Q: What does r2SCAN give for Pb2SSe5Sn4 (Cm, No. 8) (under uniaxial strain of -0.5% in the [001] direction)?
A: The unit-cell edge length a is 22.15 Å, the b lattice parameter is 4.267 Å, the lattice parameter c is 7.517 Å, the calculated density is 6.514 g/cm3, the average nearest-neighbor distance is 2.868 Å and the shortest center-to-vertex distance in the S coordination polyhedron is 2.708 Å.

Task: estimate the MACE-MPA-0 (machine-learned potential) result for Al2CoNi (P4/mmm, No. 123) (under 12 GPa) (remark: without LO-TO splitting).
Answer: maximum zone-center phonon frequency (no LO-TO splitting) 426 cm⁻¹

Q: What does HSE06+D3(BJ)-ATM give for YLuO3 (R-3c)?
A: The computed minimum direct energy gap is 4.925 eV.

Q: What does LAK give for MgZn2-type Ru2Y (remark: doubtful: it includes the strain energy of another functional's geometry)?
A: The E_form is -0.3 eV per atom.

Task: estimate the PET-OMAD-S+D3(BJ) (machine-learned potential) result for a sheet of PtTe2.
Answer: wavenumber of the lowest-lying optical phonon at the Brillouin zone centre (negative if imaginary) 129.3 cm⁻¹

Q: What does WC give for Ta5NbC6 (Cmmm)?
A: The DOS near EF (about ±0.4 eV) is 0.302 states/eV per atom.

Q: What does PBEsol give for O2V(R) (uniaxial [001] strain of +2%, laterally clamped)?
A: The DOS near EF (about ±0.2 eV) is 0.524 states/eV per atom, the spin polarization around the Fermi energy is 96.13 %, the maximum spin magnetic moment on a single atom is 1.020 μ_B, the strain energy is 5.106 meV/atom and the uniaxial stress (tension positive) is 8.582 GPa.

Task: estimate the LDA result for CGe2O2 (I-4m2, No. 119).
Answer: V/N 11 Å³ per atom

Q: What does r2SCAN give for ClSbTa (P3m1, No. 156) (remark: doubtful: it includes the strain energy of another functional's geometry)?
A: The E_form is -0.4 eV per atom.

Q: What does PBE+U give for B3GdO6 (C2/c, No. 15)?
A: The E_form is -3.2 eV per atom.

Q: What does r2SCAN give for As2MnPb (R3m, No. 160) (under 4 GPa)?
A: The DOS near EF (about ±0.2 eV) is 0.350 states/eV per atom, the mean carrier speed at the Fermi energy is 5.978 10⁵ m/s, the spin polarization around the Fermi energy is 0.31 % and the maximum spin magnetic moment on a single atom is 3.797 μ_B.

Q: What does PBE give for NbO6Sr2Zr (P4/mmm, No. 123)?
A: The DOS near EF (about ±0.2 eV) is 0.215 states/eV per atom, the shear modulus (VRH average) is 82.00 GPa, the Hill Young's modulus EH is 210.5 GPa, the elastic tensor component C11 is 322.5 GPa, the elastic tensor component C12 is 79.70 GPa and the elastic tensor component C13 is 84.44 GPa.

Q: What does HSE06 give for Al2As3B (P3m1, No. 156)?
A: The computed bandgap is 1.0 eV.

Q: What does PBE+U give for EuIr2P2 (P3221)?
A: The maximum spin magnetic moment on a single atom is 6.700 μ_B.

Q: What does PBE give for Li3O4Sb (P-43m, No. 215)?
A: The computed bandgap is 3.3 eV.

As measured, unstrained AgIO4 (I41/a) has a volume of 14.51 Å³/atom (diffraction).
Task: estimate the vdW-DF-C09 result for AgIO4 (I-42m, No. 121) (biaxially strained by -1% in the (001) plane).
Answer: V/N 15 Å³ per atom

Task: estimate the r2SCAN+D3(BJ) result for CdO2Sn (P4mm, No. 99) (in the ZnSnO2 lattice).
Answer: computed bandgap 0.6 eV

Q: What does rigid-ion Morse (force field) give for GeSi2O6 (C2) (+2% uniaxial strain along [001])?
A: The strain energy is 1.255 meV/atom and the uniaxial stress (tension positive) is 1.439 GPa.

Task: estimate the PBEsol result for Al3As2GaN2 (R3m, No. 160).
Answer: calculated density 4.283 g/cm3, average nearest-neighbor distance 2.068 Å, unit-cell edge length a 3.493 Å, lattice parameter c 36.16 Å and ⟨dNN⟩ (N site, 4-fold coordination) 2.034 Å

Task: estimate the PBE result for CsLaNF (R3m) (+3% uniaxial strain along [11-20]).
Answer: V/N 23 Å³ per atom

In the lab, ZrN (Fm-3m) shows a volume of 11.99 Å³/atom (diffraction).
Q: What does optB86b-vdW give for ZrN (P63/mmc) (started as P63/mmc)?
A: The V/N is 12 Å³ per atom.

Task: estimate the PBE result for CNNbZr (P4/mmm, No. 123) (remark: without LO-TO splitting).
Answer: maximum zone-center phonon frequency (no LO-TO splitting) 573 cm⁻¹

Task: estimate the HSE06@PBE result for AlIn2Sb3 (P3m1, No. 156).
Answer: computed minimum direct energy gap 0.797 eV

Experiment gives HfO2 (phase not stated) a Poisson's ratio of 0.25 (bulk value).
Task: estimate the PBEsol result for rutile HfO2.
Answer: elastic tensor component C33 473.6 GPa, elastic tensor component C44 102.7 GPa and νH 0.299

Task: estimate the LDA result for ScTe (Fm-3m).
Answer: DOS near EF (about ±0.2 eV) 0.689 states/eV per atom and mean carrier speed at the Fermi energy 5.975 10⁵ m/s

Task: estimate the PBEsol result for Ge3Si (Pmn21, No. 31) (under uniaxial strain of +0.75% in the [001] direction).
Answer: longest Ge–neighbour distance in the first coordination sphere 2.470 Å

Task: estimate the PBE result for MoSe4Zr (P-6m2, No. 187) (biaxially strained by +2% in the (0001) plane).
Answer: computed bandgap 0.0 eV

Task: estimate the PBE result for CuInNiSn (Pmn21, No. 31).
Answer: E_form 0.1 eV per atom

Task: estimate the PBE result for O6SnSr2Zr (I4/m, No. 87).
Answer: V/N 14 Å³ per atom

Q: What does r2SCAN give for CSi3 (P3m1, No. 156) (biaxially strained by +2.4% in the (0001) plane)?
A: The V/N is 15 Å³ per atom.

Q: What does GLLB-SC give for GeO8Si3 (C2/m, No. 12) (biaxially strained by +2% in the (100) plane)?
A: The computed minimum direct energy gap is 5.979 eV.

Q: What does PBEsol give for a sheet of Ge2SSe3 (remark: doubtful)?
A: The electron work function is 5.7 eV.